Q: What does DFT (r2SCAN) give for Ba3Lu2O7 (I4/mmm) (at 6 GPa)?
A: The volume is 15.9 Å³ per atom.

Q: What does PET-MAD-S 1.6+D3(BJ) (machine-learned potential) give for tetragonal Na3H2At (I4/mmm)?
A: The volume is 20.3 Å³ per atom.

Task: estimate the DFT (r2SCAN) result for monoclinic NaSr2LaSe4 (P2/m).
Answer: volume 29.6 Å³ per atom

Q: What does AK13 give for trigonal ScCu3In2O6 (P-3m1) (remark: doubtful)?
A: The hole mass (harmonic mean over directions) is 4.934 m_e.

Q: What does PET-OMAD-S (machine-learned potential) give for rhombohedral CuInTe2 (R3m)?
A: The volume is 29.6 Å³ per atom.
Measurements on CuInTe2 (I-42d) find a volume of 29.33 Å³/atom (diffraction).

Task: estimate the DFT-PBEsol result for orthorhombic ordered In0.25Ga0.5Al0.25As (Amm2).
Answer: calculated smallest direct gap 0.320 eV

Task: estimate the BEEF-vdW result for tetragonal VNb2 (I4/mmm) (in the unit cell of VMo2).
Answer: density of states within about 0.2 eV of the Fermi level 1.431 states/eV per atom and mean Fermi velocity 4.243 10⁵ m/s

Task: estimate the PBEsol on HSE06 bands+SOC result for rhombohedral Ga3AlN3P (R3m).
Answer: hole mobility at 300 K (in the basal plane) 96.03 cm²/(V s), hole mobility at 300 K (along c) 32.29 cm²/(V s), hole mobility at 300 K (in the strained plane, on average) 96.03 cm²/(V s) and hole mobility at 300 K (normal to the strained plane) 32.29 cm²/(V s)